With PET-OMAD-S (machine-learned potential), we obtain for B1 LaSb (under an applied pressure of 0.5 GPa) a volume of 33.9 Å³/atom. Measurements on LaSb (Fm-3m) at ambient pressure find a volume of 34.35 Å³/atom (diffraction).

With LDA, we obtain for LaTiO2Te (space group P4/mmm) (remark: doubtful) a net magnetic moment of 0.00 μB/atom.

With PBE+D3(BJ), we obtain for Hf3SSe5 (space group P3m1) (remark: doubtful) a mean electronic relative permittivity of 12.33 and a long-wavelength refractive index (mean over directions) of 3.511.

With MEAM (force field), we obtain for α-Co (initial structure: P-3m1) a volume of 11.1 Å³/atom. In the lab, it shows a volume of 11.08 Å³/atom (diffraction).

With GGA-PBE, we obtain for Fe2Pt3Pd3 (space group P4mm) a net magnetic moment of 1.07 μB/atom.

With r²SCAN, we obtain for a sheet of ZrTe5 a lattice constant a of 4.050 Å, a lattice constant b of 13.83 Å, a mean distance to the nearest neighbour of 2.889 Å, a height between the outermost atoms of 5.427 Å, a shortest distance from Zr to its first shell of neighbours of 2.975 Å and a longest distance from Zr to its first shell of neighbours of 3.002 Å.

With WC, we obtain for Pd9In2Sn (space group P-3m1) a computed band gap of 0.00 eV.

Calculations on In2GaPSb2 (space group I-4m2) with GGA-PBEsol yield a bulk modulus of 52 GPa.

With SevenNet-l3i5 (machine-learned potential), we obtain for ordered Sn0.5Ge0.25Si0.25O2 (space group Cmm2) a volume of 10.6 Å³/atom.

Calculations on ScNbS4 (space group P2/m) ((100) biaxial strain, ε = +1.5%) with PBE+D3(BJ) yield a density of states within about 0.2 eV of the Fermi level of 0.122 states/eV per atom, an energy relative to the unstrained cell of 3.782 meV/atom and a mean in-plane stress, positive in tension of 2.200 GPa.

With GGA-PBEsol, we obtain for vacancy-ordered double perovskite Cs2ZrI6 a computed band gap of 1.65 eV.

With HSE06, we obtain for Ba2TiSnO6 (space group P4/mmm) ((001) biaxial strain, ε = +0.5%) (remark: doubtful: the step to a band edge, which was taken from another method's bands, may not hold here) a computed band gap of 3.22 eV.

Calculations on ordered Hg0.5Cd0.5S (space group P63mc) (shear strain of +2.25% between the [0001] and [11-20] directions) with SevenNet-l3i5+D3(BJ) (machine-learned potential) yield an energy relative to the unstrained cell of 0.405 meV/atom and a shear stress of 0.226 GPa.

Calculations on IrNiSi2 (space group Pmn21) with r²SCAN yield a volume of 13.2 Å³/atom.

With SevenNet-l3i5 (machine-learned potential), we obtain for CdZrCSe (space group P3m1) (remark: without LO-TO splitting) a highest zone-center phonon frequency of 658 cm-1.

With LDA, we obtain for ordered Sn0.25Si0.75 (space group Pmn21) a volume of 22.5 Å³/atom.

Calculations on HT-clinoenstatite MgSiO3 ((001) biaxial strain, ε = +3%) with PET-MAD-S 1.6 (machine-learned potential) yield a volume of 11.2 Å³/atom. Experiment gives unstrained MgSiO3 (Pbca) a volume of 10.43 Å³/atom (diffraction).

With LDA, we obtain for β-InSe (remark: doubtful: the gap is so narrow that the bands may be crossed or inverted) a computed band gap of 0.14 eV. Experimentally, it has a band gap of 1.27 eV (300 K, optical absorption).

Calculations on V6GaGe (space group Pm-3) ((001)-plane biaxial strain: +2%, cell clamped out of plane) with GGA-PBEsol yield a density of states within about 0.2 eV of the Fermi level of 1.671 states/eV per atom, a largest spin moment on one atom of 0.000 μB and a mean in-plane stress, positive in tension of 7.201 GPa.

Calculations on trigonal Se (space group P3121) (-1% uniaxial strain along [11-20]) with MACE-MPA-0+D3(BJ) (machine-learned potential) yield a volume of 28.6 Å³/atom. As measured, unstrained Se (P3221) has a volume of 27.10 Å³/atom (diffraction).

Calculations on ordered W0.5Mo0.5Se2 (space group P-6m2) ((0001) biaxial strain, ε = +0.8%) with PBE+D3(BJ) (remark: doubtful) yield a static dielectric constant of 14.1.

Calculations on moncheite (PtTe2) with optB88-vdW (remark: doubtful: it relaxed to a cell whose proportions differ from the given one's by over 8%) yield a lowest optical phonon at the zone centre (negative if imaginary) of 108.5 cm⁻¹.

With PBE+D3, we obtain for AlPS2Te2 (space group C2) a hole mass (harmonic mean over directions) of 1.011 m_e.

With LDA, we obtain for Ge2BiSb3Te8 (space group Cm) a volume of 29.1 Å³/atom.